## tetragonal Cu3Rh2 (space group No. 139)
PET-OMat-S (machine-learned potential) results
remark: without LO-TO splitting
top optical phonon: 242 cm-1

## tetragonal MoSbTi (space group No. 107)
DFT (LDA) results
density of states within about 0.2 eV of the Fermi level: 0.963 states/eV per atom
mean Fermi velocity: 3.451 10⁵ m/s

## MoSnO2 (space group C2/m)
r²SCAN+rVV10 results
net moment: 0.00 μB/atom

## tetragonal AuC2Cs (space group No. 131)
PET-MAD-S 1.6 (machine-learned potential) results
elastic constant C11: 180.3 GPa
elastic constant C12: 0.87 GPa
elastic constant C13: 8.07 GPa
elastic constant C33: 16.98 GPa
elastic constant C44: -0.38 GPa

## orthorhombic IrRu3 (space group No. 25)
DFT-PBEsol results
phonon-limited resistivity at 300 K: 6.9 μΩ cm

## tetragonal ordered AgIn0.5Ga0.5S2 (space group No. 82)
DFT (r2SCAN) results
volume: 23.0 Å³/atom

## trigonal KS2Y (space group No. 164)
hybrid DFT (HSE06) results
density: 3.040 g/cm³
mean distance to the nearest neighbour: 2.880 Å
lattice constant a: 4.002 Å
lattice constant c: 7.568 Å
mean distance from the Y site to its 6 nearest neighbours: 2.759 Å

## GaAl2B2N5 (space group Imm2)
DFT (r2SCAN) results
longest distance from N to its first shell of neighbours: 1.925 Å

## orthorhombic Cu2NiRh (space group No. 25)
optPBE-vdW results
volume: 12.5 Å³/atom

## tetragonal ordered CdGe0.5Si0.5N2 (space group No. 82), with the lattice vectors of Zn2GeSiN4
GW (G0W0@r²SCAN) results
calculated smallest direct gap: 3.808 eV

## hexagonal molybdenum monophosphide, biaxial ε_∥ = +2%, (11-20) plane
OFR2 results
density of states within about 0.2 eV of the Fermi level: 0.404 states/eV per atom
mean Fermi velocity: 5.990 10⁵ m/s
Drude plasma energy (mean over directions): 5.342 eV
resistivity times mean free path, ρλ (mean over directions): 11.41 10⁻¹⁶ Ω m²
energy relative to the unstrained cell: 15.71 meV/atom
mean in-plane stress, positive in tension: 9.002 GPa

## LuSc3In4 (space group I4/mmm)
PET-MAD-S 1.6 (machine-learned potential) results
shear modulus (Hill average): 35.38 GPa
Young's modulus (Hill average): 87.43 GPa
highest zone-centre vibration of the computed cell: 218.0 cm⁻¹
energy of mixing from ScIn and LuIn in the P4/mmm structure: 9.943 meV/atom
Poisson's ratio (Hill average): 0.236
longitudinal speed of sound in a polycrystal: 3.829 km/s

## trigonal Al4In2N5P (space group No. 156)
PET-OMat-S (machine-learned potential) results
shear modulus (Hill average): 60.79 GPa
Young's modulus (Hill average): 158.4 GPa
elastic constant C11: 213.0 GPa
elastic constant C12: 86.73 GPa
elastic constant C13: 85.53 GPa
elastic constant C33: 268.9 GPa

## monoclinic AgF6V (space group No. 12)
DFT-PBEsol results
remark: doubtful
static permittivity: 8.0

## orthorhombic Cd2Se3Zn (space group No. 36), with the lattice vectors of Cd2ZnS3
GW (G0W0@r²SCAN) results
calculated smallest direct gap: 2.224 eV
observed: unstrained Cd2Se3Zn (alloy, P63mc): band gap = 1.99 eV (295 K, photoluminescence)

## monoclinic Be2MgSe3 (space group No. 9)
DFT (r2SCAN) results
energy of formation: -1.07 eV/atom

## Ti3NiN (space group Cmcm)
DFT-PBEsol results
energy of formation: -1.07 eV/atom

## Pb3CdSn2Se6 (space group Amm2)
DFT-PBEsol results
lowest optical phonon at the zone centre (negative if imaginary): -32.98 cm⁻¹

## monoclinic ordered LuGaPSb0.5As0.5 (space group No. 3), with the lattice vectors of In2Ga2P2SbAs
DFT-PBEsol results
calculated smallest direct gap: 0.508 eV

## tetragonal AgAl3Zr4 (space group No. 139)
DFT (r2SCAN) results
density of states within about 0.2 eV of the Fermi level: 0.788 states/eV per atom

## cubic beryllium monoxide (BeO) (space group No. 223), under an applied pressure of 10 GPa
DFT-PBEsol results
remark: without LO-TO splitting
top optical phonon: 1087 cm-1
observed: BeO (bromellite, P63mc) at ambient pressure: highest zone-centre phonon = 1097 cm⁻¹ (Raman)

## rock-salt caesium fluoride (space group No. 225)
evGW0@PBEsol results
calculated band gap: 8.89 eV
observed: band gap = 9.8 eV (single crystal, direct)

## orthorhombic Al3NbO7 (space group No. 63)
hybrid DFT (HSE06) results
elastic Debye temperature: 588.2 K

## cubic Ba2O6TaTl (space group No. 225), uniaxial strain ∥ [001]: +0.8%
hybrid DFT (HSE06) results
volume: 14.9 Å³/atom

## K2ThI6 (space group P-31m)
HSE06+D3(BJ) results
hole mass (harmonic mean over directions): 0.819 m_e
shear modulus (Hill average): 3.68 GPa
Young's modulus (Hill average): 9.83 GPa
elastic constant C11: 16.68 GPa
elastic constant C12: 7.73 GPa
elastic constant C13: 5.74 GPa

## monoclinic SeTeW (space group No. 6)
rVV10 results
lowest optical phonon at the zone centre (negative if imaginary): 78.84 cm⁻¹

## hexagonal HfNPtZr (space group No. 187)
MACE-MPA-0 (machine-learned potential) results
lowest optical phonon at the zone centre (negative if imaginary): 45.59 cm⁻¹

## CaSnO2S (space group P4mm)
DFT (LDA) results
calculated band gap: 0.45 eV

## Pt3Cd (space group Pm-3m), -1.6% biaxial strain in the (001) plane
r²SCAN+SOC results
volume: 15.9 Å³/atom

## NaTi2BiO6 (space group R3)
DFT (r2SCAN) results
lattice constant a: 5.462 Å
lattice constant c: 13.64 Å
density: 5.988 g/cm³
mean distance to the nearest neighbour: 1.964 Å
observed: Na0.5Bi0.5TiO3 (alloy, rhombohedral perovskite, R3c): density = 6.01 g/cm³ (ceramic, X-ray density, powder XRD Rietveld)

## orthorhombic AlB2Ga2N5 (space group No. 44)
hybrid DFT (HSE06) results
calculated smallest direct gap: 4.203 eV

## orthorhombic ordered Sn0.2Ge0.7Si0.1 (space group No. 44)
PET-OMAD-S (machine-learned potential) results
shear modulus (Hill average): 32.30 GPa
Young's modulus (Hill average): 81.91 GPa
Poisson's ratio (Hill average): 0.268
Vickers hardness (empirical estimate): 4.878 GPa
longitudinal speed of sound in a polycrystal: 4.421 km/s
transverse speed of sound in a polycrystal: 2.490 km/s